First-principles data

Within GGA-PBEsol, N$_{2}$OTi$_{2}$ (space group Cmc2$_{1}$, orthorhombic) is found to have a CBM effective mass of 0.92 mₑ.
Within GFN1-xTB (tight binding), 27R-CSi (space group R3m, rhombohedral) is found to have a harmonic average of the effective mass of holes over crystal directions of 0.927 mₑ. Measurements on CSi (4H, P63mc) find a hole mass of 1 m_e (300 K).
Within BLYP, wurtzite InSb (remark: doubtful) is found to have a shear modulus (VRH average) of 16.84 GPa, a Young's modulus (Voigt–Reuss–Hill average) of 42.29 GPa, a C$_{11}$ of 52.49 GPa, a C$_{12}$ of 20.63 GPa, a C$_{13}$ of 12.38 GPa and a C$_{33}$ of 63.87 GPa. In the lab, InSb (F-43m) shows a shear modulus of 22.1 GPa (isotropic average of measured elastic constants). In the lab, InSb (zincblende, F-43m) shows a Young's modulus of 61.9 GPa (isotropic polycrystal average).
HfO2 (space group Pbca) (at 8 GPa) was studied in GGA-PBE, where its average volume per atom equals 11.4 Å3/atom. Experiment gives HfO2 (Pbca) at ambient pressure a volume of 11.04 Å³/atom (diffraction).
Within PET-MAD-S 1.6 (machine-learned potential), MoNb (space group Imma, orthorhombic) is found to have a wavenumber of the lowest-lying optical phonon at the Brillouin zone centre (negative if imaginary) of 159.1 cm^-1.
Ba$_{2}$CaO$_{12}$SrTi$_{4}$ (space group I4/mmm, tetragonal) (biaxially strained by +2% in the (110) plane) was studied in LDA, where its average volume per atom equals 12.0 Å3/atom.
Within SCAN, MoRuV$_{2}$ (space group Fm$\bar{3}$m, cubic) (at p = 4.5 GPa) (remark: doubtful) is found to have a mean Fermi speed of 3.161 10⁵ m/s.
Al$_{2}$BN$_{3}$ (space group Immm, orthorhombic) was studied in GGA-PBE (remark: doubtful), where its CBM effective mass equals 0.74 mₑ.